Task: estimate the r2SCAN result for orthorhombic SiS₂ (at 4 GPa).
Answer: hole effective mass m_h* harmonically averaged over directions 1.002 m0

Task: estimate the LDA result for Sn4S5Se3 in Pm (Pm order with 54% unlike pairs) (remark: doubtful: it includes the strain energy of another functional's geometry).
Answer: energy relative to the Pm ordering with 50% unlike pairs -0.143 meV per atom

In the lab, unstrained SiC (α, P63mc) shows an electron mass of 0.62 m_e (weighted average over directions).
Task: estimate the PBE+D3(BJ) result for SiC in P3m1 (+1.5% biaxial strain in the (10-10) plane).
Answer: m_e* 0.36 m0

Q: What does rSCAN give for Na2PtI6 in Fm-3m?
A: The m_e* is 0.32 m0.

Task: estimate the PET-MAD-S 1.6 (machine-learned potential) result for NaBr2Cl in P4/mmm.
Answer: cell volume per atom 32.7 Å³/atom

Q: What does rev-vdW-DF2 give for VPtS₄ in P3̄m1 (fixed SnPtS₄ cell)?
A: The net magnetic moment μ is 0.18 μB/atom.

Q: What does MACE-MPA-0 (machine-learned potential) give for GdTiO₂S in P4/mmm?
A: The lowest Γ-point phonon frequency excluding acoustic modes (imaginary reported as negative) is -184.9 cm^-1.

Q: What does r2SCAN give for a sheet of MoS2 (+1.2% biaxial strain in its plane)?
A: The ionization potential is 6.00 eV.

Task: estimate the PET-OMat-S (machine-learned potential) result for ordered TiS₀.₅Se₁.₅ in P3m1 (remark: doubtful: it includes the strain energy of another functional's geometry).
Answer: formation energy per atom -1.01 eV per atom

In experiments on GaSb (F-43m), the bulk modulus is 57 GPa.
Task: estimate the MACE-MPA-0 (machine-learned potential) result for GaSb.
Answer: bulk modulus K 49 GPa

Task: estimate the LDA result for MgMnGe₂N₄ in Cm (remark: doubtful: it includes the strain energy of another functional's geometry).
Answer: formation energy per atom -0.26 eV per atom

Q: What does PBEsol give for ordered Mg₀.₅Zn₀.₅S₀.₇₅Se₀.₂₅ in P3m1 (+2.4% biaxial strain in (101̄0), no Poisson relaxation)?
A: The calculated minimum vertical band gap is 1.667 eV.

Task: estimate the r2SCAN result for Ti₂VPt in Fm3̄m.
Answer: formation energy per atom -0.60 eV per atom

Q: What does GFN1-xTB (tight binding) give for Sn3Ge4Si3 in Cm (-2% biaxial strain in the (001) plane)?
A: The cell volume per atom is 24.9 Å³/atom.

Q: What does PBEsol give for CsCaI₂Br in Pmmm (remark: without LO-TO splitting)?
A: The highest Γ-point phonon frequency is 227 cm^-1.

Task: estimate the PBE result for ordered WSe₀.₂₅S₁.₇₅ in Cm (-3.6% biaxial strain in (100), no Poisson relaxation).
Answer: calculated band gap E_g 0.87 eV